crystal  symmetry  method  volume [Å³/atom]  measured
Tl₆SI₄  P4/mnc  r2SCANh  39  volume 36.69 Å³/atom (293 K, diffraction)